We ran r2SCAN meta-GGA on Nb2Rh2InSb (I-42d) and found that its mean electronic permittivity is 22.64.
When α-Mg3Bi2 (P-3m1) is calculated with r²SCAN+rVV10 and r²SCAN, the mean electronic permittivity is 14.89.
When BaSrCaMoO6 (F-43m) is calculated with r2SCAN meta-GGA, the mean electronic permittivity is 4.37.
When SrCu2TiS4 (I222) is calculated with r2SCAN meta-GGA, the mean electronic permittivity is 8.21.
We ran r²SCAN+U and r²SCAN on La4NiO8 (Cmmm) and found that its mean electronic permittivity is 5.76.
We ran r²SCAN+rVV10 and r²SCAN on Ag2In2Se3S (C2) and found that its mean electronic permittivity is 7.71.
When zinc sulphide (P3m1) is calculated with r2SCAN meta-GGA, the mean electronic permittivity is 5.42. In the lab, ZnS (phase not stated) shows an electronic permittivity of 5.1 (from n squared).
We ran r²SCAN+rVV10 and r²SCAN on Sb3AsS6 (P21/m) and found that its mean electronic permittivity is 11.67.
We ran r²SCAN+rVV10 and r²SCAN on HgCdS2 (Pna2_1) and found that its mean electronic permittivity is 6.98.
We ran r2SCAN meta-GGA on TiNb2O7 (Cm) and found that its mean electronic permittivity is 5.14.
When GeAs4Te7 (P-3m1) is calculated with r²SCAN+rVV10 and r²SCAN, the mean electronic permittivity is 59.76.
We ran r2SCAN meta-GGA on CaZn3O4 (Amm2) and found that its mean electronic permittivity is 4.17.
We ran r²SCAN+rVV10 and r²SCAN on anti-Ruddlesden–Popper Ba4As2O (I4/mmm) and found that its mean electronic permittivity is 7.67.
When beta-tin monoselenide is calculated with r²SCAN+rVV10 and r²SCAN, the mean electronic permittivity is 21.94. When SnSe (Pnma) is measured, the electronic permittivity is 16 (single crystal, along c, 295 K, far-infrared reflectance).
When ferroelectric tin thiohypodiphosphate is calculated with r2SCAN meta-GGA, the mean electronic permittivity is 7.30, the mean static permittivity is 28.1, the mean polar phonon is 21 meV and the mean phonon is 29 meV. Experiment gives it a static permittivity of 230 (ferroelectric, single crystal, along x-axis, 298 K, eps11, at 1 kHz, nominally pure yellow crystal).
We ran r2SCAN meta-GGA on WMoSe4 (P-6m2) and found that its mean electronic permittivity is 12.30, its mean static permittivity is 12.6, its mean polar phonon is 34 meV and its mean phonon is 24 meV.
We ran r2SCAN meta-GGA on BeBr2 (Ibam) and found that its mean electronic permittivity is 3.00, its mean static permittivity is 4.0, its mean polar phonon is 66 meV and its mean phonon is 28 meV.
When Cd2SnSiAs4 (I-4) is calculated with r²SCAN+rVV10 and r²SCAN, the mean electronic permittivity is 12.61.
When Nb3Sb3O13 (Cm) is calculated with r2SCAN meta-GGA, the mean electronic permittivity is 4.56.
When Th3P4-type Th3As4 is calculated with r²SCAN+rVV10 and r²SCAN, the mean electronic permittivity is 19.94.
When SrInAlF6 (P312) is calculated with r2SCAN meta-GGA, the mean electronic permittivity is 2.32.
We ran r2SCAN meta-GGA on SrAgP (P6_3/mmc) and found that its mean electronic permittivity is 11.04.
When rubidium disilicate (C2/c) is calculated with r2SCAN meta-GGA, the mean electronic permittivity is 2.35.
We ran r2SCAN meta-GGA on germanium telluride (Pnma) and found that its mean electronic permittivity is 17.80, its mean static permittivity is 23.6, its mean polar phonon is 21 meV and its mean phonon is 14 meV. Experiment gives GeTe (R3m) an electronic permittivity of 36 (295 K).